{"formula": "HfNbN2", "sg": "P-3m1", "case": "Bi substituting for Nb, 1 in 8", "xc": "SCAN", "remark": "doubtful: it includes the strain energy of another functional's geometry", "substitution energy [eV]": 6.36}
{"formula": "PdPb2", "sg": "I4/mcm", "case": "(101) face, 4.4 Å film", "xc": "GGA-PBEsol", "mean distance to the nearest neighbour [Å]": 2.785, "distance between the film's outermost nuclei [Å]": 3.038, "shortest distance between two atoms [Å]": 2.769}
{"formula": "Fe7Co", "sg": "Im-3m", "case": "ruthenium-for-cobalt substitution, 1 in 4", "xc": "PET-OMat-S (machine-learned potential)", "substitution energy [eV]": 0.56}
{"formula": "Fe2CoNi", "sg": "Cmcm", "xc": "r²SCAN", "density of states within about 0.2 eV of the Fermi level [states/eV per atom]": 0.553, "spin polarisation near the Fermi level [%]": -53.89, "largest spin moment on one atom [μB]": 2.980}
{"formula": "WMo2", "sg": "Fmmm", "case": "(001) surface, 13.3 Å film", "xc": "LDA", "remark": "doubtful: it includes the strain energy of another functional's geometry", "surface energy [J/m²]": 3.33}
{"formula": "ordered Sc0.5Al0.5N", "sg": "R-3m", "case": "(11-20) face, 6.1 Å film", "xc": "GGA-PBEsol", "ionization energy [eV]": 3.85}
{"formula": "HfWN2", "sg": "P-6m2", "case": "(11-20) surface, 3.7 Å film", "xc": "PET-OMAD-S (machine-learned potential)", "surface energy [J/m²]": 1.41}
{"formula": "WMoPt2", "sg": "Pmm2", "case": "Pb substituting for Mo, 1 in 8", "xc": "r²SCAN+rVV10", "remark": "doubtful: it includes the strain energy of another functional's geometry", "substitution energy [eV]": 2.40}
{"formula": "Si2CGe", "sg": "R3m", "xc": "MACE-MPA-0 (machine-learned potential)", "volume [Å³ per atom]": 14.8}
{"formula": "TiSe", "sg": "Pnma", "xc": "GGA-PBEsol", "volume [Å³ per atom]": 16.8, "observed": "volume 17.56 Å³/atom (diffraction)"}
{"formula": "orthorhombic SnF2", "xc": "HSEsol", "theoretical smallest direct gap [eV]": 4.817}
{"formula": "Mg2AuCd", "sg": "Fm-3m", "case": "(110) face, 7.1 Å film", "xc": "RPBE", "work function [eV]": 3.89}
{"formula": "ZrPtSi2", "sg": "Pmn21", "case": "Cu substituting for Pt, 1 in 8", "xc": "GGA-PBEsol", "substitution energy [eV]": 1.49}
{"formula": "Rh2CdGe3", "sg": "Fmm2", "xc": "SCAN", "remark": "doubtful: it includes the strain energy of another functional's geometry", "formation energy [eV per atom]": -0.25}
{"formula": "ordered Mo0.25W0.75PBr", "case": "2D sheet", "xc": "GGA-PBE", "mean distance to the nearest neighbour [Å]": 2.510, "height between the outermost atoms [Å]": 3.449, "lattice constant a [Å]": 6.524, "mean distance from Mo to its 6 nearest neighbours [Å]": 2.551, "mean distance from W to its 6 nearest neighbours [Å]": 2.551}
{"formula": "fcc In", "case": "(311) face, 10.1 Å film", "xc": "GGA-PBE", "remark": "doubtful", "density of states within about 0.2 eV of the Fermi level [states/eV per atom]": 0.553}
{"formula": "Hf3S4Se2", "case": "sheet", "xc": "GGA-PBE", "ionization energy [eV]": 5.96}
{"formula": "Ba4BiP", "sg": "Cmcm", "xc": "rev-vdW-DF2", "volume [Å³ per atom]": 41.7}
{"formula": "gamma-GaSe", "case": "2D sheet, 1 layer", "xc": "HSE06+D4", "theoretical band gap [eV]": 2.97, "observed": "GaSe (R3m): band gap 3.5 eV (film, doped, 1 layer, 77 K, Scanning tunnelling spectroscopy)"}
{"formula": "SnGe4Si", "sg": "P3m1", "case": "(11-20) face, 4.1 Å film, hydrogen-capped", "xc": "GGA-PBEsol", "distance between the film's outermost nuclei other than H [Å]": 2.211, "shortest distance between two atoms other than H [Å]": 2.389}
{"formula": "TaNb2C3", "sg": "P-3m1", "xc": "PET-OMat-S (machine-learned potential)", "shear modulus (Hill average) [GPa]": 165.3, "Young's modulus (Hill average) [GPa]": 417.7, "elastic constant C11 [GPa]": 502.6, "elastic constant C12 [GPa]": 171.6, "elastic constant C13 [GPa]": 207.2, "elastic constant C33 [GPa]": 468.7}
{"formula": "Li3N", "sg": "P6/mmm", "case": "neutral N vacancy, 32-atom cell", "xc": "GGA-PBEsol", "mean outward shift of the defect site's first shell of neighbours [Å]": 0.176, "largest shift of a host atom [Å]": 1.050}
{"formula": "ordered Cd0.2Zn0.8Se", "sg": "I-4m2", "case": "(100) face, 4.0 Å film", "xc": "PET-OMat-S+D3(BJ) (machine-learned potential)", "surface energy [J/m²]": 0.44}
{"formula": "ordered Sn0.5Ge0.5Se0.5S0.5", "case": "2D sheet", "xc": "LDA", "remark": "doubtful: it includes the strain energy of another functional's geometry", "energy of mixing from SnGeSe2 and SnGeS2 as such sheets [meV/atom]": 25.97}
{"formula": "ordered PbHf0.5Ti0.5O3", "sg": "Pmm2", "case": "neutral lead self-interstitial, 30-atom cell", "xc": "r²SCAN", "theoretical widest gap near the Fermi level [eV]": 1.230, "theoretical gap between filled and empty levels [eV]": 0.153}
{"formula": "ordered Sr0.25Ca0.75Si2", "sg": "C222", "xc": "PBE+D3(BJ)", "remark": "doubtful: it includes the strain energy of another functional's geometry", "energy of mixing from SrSi2 and CaSi2 in the I41/amd structure [meV/atom]": 5.027}
{"formula": "Ni2B", "sg": "I4/mcm", "case": "(101) face, 6.4 Å film", "xc": "GGA-PBE", "remark": "doubtful: it includes the strain energy of another functional's geometry", "surface energy [J/m²]": 2.20}
{"formula": "ordered Ta0.5Nb0.5C", "sg": "R-3m", "case": "(10-10) face, 4.5 Å film", "xc": "r²SCAN", "density of states within about 0.2 eV of the Fermi level [states/eV per atom]": 0.414}
{"formula": "PbSnTe2", "sg": "R-3m", "case": "(11-20) face, 9.0 Å film", "xc": "WC", "theoretical band gap [eV]": 0.69}
{"formula": "Re2N", "sg": "P63/mmc", "xc": "GGA-PBE", "lattice constant a [Å]": 2.859, "lattice constant c [Å]": 9.861, "density [g/cm³]": 18.39, "mean distance to the nearest neighbour [Å]": 2.181, "shortest distance between two atoms [Å]": 2.181, "observed": "a = 2.844, c = 9.796 Å"}
{"formula": "Ni3TeO6", "sg": "R3", "case": "tantalum-for-tellurium substitution, 1 in 4", "xc": "GGA-PBE", "remark": "doubtful: the moment doesn't fit the electron count, so bands are partly filled on this k-mesh", "net spin moment of the cell [μB]": 8.555, "largest spin moment on one atom [μB]": 1.585}
{"formula": "ordered Hf0.5Zr0.5O2", "case": "(010)-oriented slab, about 10 Å thick (on the ordered crystal's own axes), with Se for the outermost O", "xc": "GGA-PBEsol", "theoretical band gap [eV]": 1.89}